Computed values

## cubic caesium iodide
r²SCAN results
volume: 49 Å³/atom
expt.: volume = 47.62 Å³/atom (diffraction)

## α-quartz silicon dioxide
GGA-PBEsol results
volume: 13 Å³/atom
expt.: volume = 12.56 Å³/atom (diffraction)

## BaSrTi2O6 (BST 50/50) (Fm-3m), uniaxial [110] strain of +1%
rigid-ion Morse (force field) results
volume: 13 Å³/atom

## ScAlN2 (C2/m), +0.8% (010) biaxial strain
GGA-PBEsol results
volume: 10 Å³/atom

## rhombohedral lanthanum aluminum oxide (R-3c), uniaxial [0001] strain of +2%
vdW-DF results
volume: 12 Å³/atom
expt.: unstrained LaAlO3 (R-3c): volume = 11.05 Å³/atom (diffraction)

## Au3Ag3Ga2 (P-6m2)
GGA-PBEsol results
volume: 17 Å³/atom

## YCuAl (P-62m)
SevenNet-l3i5 (machine-learned potential) results
volume: 19 Å³/atom

## MgZn2Te3 (P3m1), +0.8% (11-20) biaxial strain
PET-OMat-S (machine-learned potential) results
volume: 32 Å³/atom

## Ga3AlAs4 (Pm), +2% (001) biaxial strain
GGA-PBEsol results
volume: 24 Å³/atom

## AlB2-type NbB2 (P6/mmm), at 2.5 GPa
SevenNet-0 (machine-learned potential) results
volume: 9 Å³/atom

## Zn4Se3O (P-43m)
GGA-PBE results
volume: 20 Å³/atom

## C5Si7 (P3m1)
GGA-PBEsol results
volume: 12 Å³/atom